Calculated properties

1. strontium cadmium silicide SrCd2Si2 (space group P-3m1, #164): PBE+D3 (remark: doubtful: it includes the strain energy of another functional's geometry) formation energy 0.0 eV atom⁻¹
2. ZrGeO4 (space group R-3m, #166), +1.2% shear strain between [1-100] and [0001]: DFT (r2SCAN) (remark: doubtful) direction-averaged hole mass mh (harmonic mean) 2.594 m_0
3. ordered Cs0.5K0.5CoF4 (space group P4/nmm, #129): DFT (r2SCAN) net spin moment 0.0 Bohr magnetons per atom
4. InGaScAlO6 (space group Cm, #8), at 2.5 GPa: DFT-PBE unit-cell parameter a 12.80 Å, length of lattice vector b 3.209 Å, length of lattice vector c 6.025 Å, crystal density 4.864 g/cm3, mean nearest-neighbor separation 1.904 Å, shortest O nearest-neighbour distance 1.816 Å
5. SnMoS4 (space group P-6m2): DFT (LDA) atomic volume 19 A^3/atom
6. CdCl2-type CoCl2, +1.6% uniaxial strain along [11-20], other dimensions held: rVV10 net spin moment 1.0 Bohr magnetons per atom
7. cubic PbHfO3: DFT-PBE atomic volume 14 A^3/atom; vs experiment: PbHfO3 (Pbam): volume = 14.12 Å³/atom (diffraction)
8. indium aluminum antimonide In5AlSb6 (space group P3m1, #156), on the lattice of Ga5AlSb6: hybrid DFT (HSE06) computed energy band gap 1.2 eV
9. MgSiO3 (space group R3c), -2.4% uniaxial strain along [1-100]: MACE-MPA-0 (machine-learned potential) (remark: without LO-TO splitting) highest-frequency Γ mode without LO–TO splitting 836 cm^-1; vs experiment: unstrained MgSiO3 (R-3): highest zone-centre phonon = 802 cm⁻¹ (powder, 293 K, Raman spectroscopy)
10. CsCl-type CuPd: SCAN Fermi-surface average of vF 4.010 10⁵ m/s, G_VRH 54.04 GPa, E_Hill 147.4 GPa, elastic tensor component C11 210.2 GPa, elastic tensor component C12 165.9 GPa, elastic tensor component C44 96.67 GPa
11. Ba2BiTaO6 (space group R-3): DFT-PBE atomic volume 16 A^3/atom
12. indium aluminum phosphide InAl5P6 (space group P3m1, #156): GFN1-xTB (tight binding) (remark: without LO-TO splitting) highest-frequency Γ mode without LO–TO splitting 407 cm^-1
13. Ga4B3P7 (space group Cm): PET-OMAD-S (machine-learned potential) (remark: without LO-TO splitting) highest-frequency Γ mode without LO–TO splitting 695 cm^-1
14. tantalum aluminum carbide Ta3AlC2 (space group P63/mmc, #194), -2% uniaxial strain along [1-100]: PET-MAD-S 1.6 (machine-learned potential) elastic strain energy 3.608 meV/atom, uniaxial stress (tension positive) -4.507 GPa
15. Sr2BiTaO6 (space group Pmm2), at 2 GPa: DFT-PBEsol (remark: doubtful) electron band mass 3.36 m_0
16. LiHS (space group Pmc21), -3% uniaxial strain along [010]: HSE06@PBE computed minimum vertical band gap 4.601 eV
17. lithium titanium oxide LiTi3O4 (space group Cmmm, #65): DFT-PBE computed energy band gap 0.0 eV
18. calcium beryllium nitride CaBe2N2 (space group P-3m1, #164): DFT (LDA) mean clamped-ion dielectric constant 5.716, static refractive index n(0) averaged over directions 2.391, refractive index difference ne − no 0.147
19. potassium sodium iron fluoride KNaFeF4 (space group Amm2, #38): DFT (r2SCAN) largest on-site spin moment 3.344 μ_B
20. chromium tantalum sulfide CrTaS4 (space group P-6m2, #187), at 1 GPa: optB88-vdW atomic volume 18 A^3/atom
21. AuSbV2O7 (space group C2, #5): DFT-PBEsol atomic volume 15 A^3/atom
22. ordered HfS0.25Se1.5Te0.25 (space group P3m1, #156): rev-vdW-DF2 atomic volume 25 A^3/atom
23. MgZn3Se2Te2 (space group P3m1), +1.6% biaxial strain in the (0001) plane: DFT-PBEsol unit-cell parameter a 4.246 Å, length of lattice vector c 27.37 Å, crystal density 4.923 g/cm3, mean nearest-neighbor separation 2.538 Å, shortest Te nearest-neighbour distance 2.614 Å, maximum first-shell bond length around tellurium 2.792 Å
24. tungsten silicide W2Si (space group I4/mcm, #140), on the lattice of Ta2Si: optB88-vdW density of states within about 0.2 eV of the Fermi energy 0.682 states/eV per atom
25. LiNbO3-type ZnGeO3 (space group R3c, #161): DFT-PBEsol atomic volume 10 A^3/atom
26. indium vanadium selenide InVSe4 (space group P2/m, #10), +4.5% shear strain between [001] and [010]: PBE+D3(BJ) mean nearest-neighbor separation 2.520 Å, shortest V nearest-neighbour distance 2.482 Å, maximum first-shell bond length around vanadium 2.501 Å
27. ordered Sn0.75Ge0.25O2 (space group Pmmm, #47): DFT-PBE atomic volume 12 A^3/atom
28. CSi5 (space group Imm2, #44), at 2 GPa: DFT-PBEsol density of states within about 0.2 eV of the Fermi energy 0.082 states/eV per atom
29. PbSiSb2 (space group R3m): rev-vdW-DF2 atomic volume 35 A^3/atom
30. indium gold antimonide In2AuSb3 (space group P-3m1, #164): DFT-PBEsol atomic volume 26 A^3/atom
31. Sr2PbSnO6 (space group P4/mmm): DFT-PBE (remark: doubtful: it includes the strain energy of another functional's geometry) formation energy -1.9 eV atom⁻¹
32. scandium aluminum oxide Sc3AlO6 (space group R3, #146): DFT (LDA) (remark: doubtful) electron band mass 2.49 m_0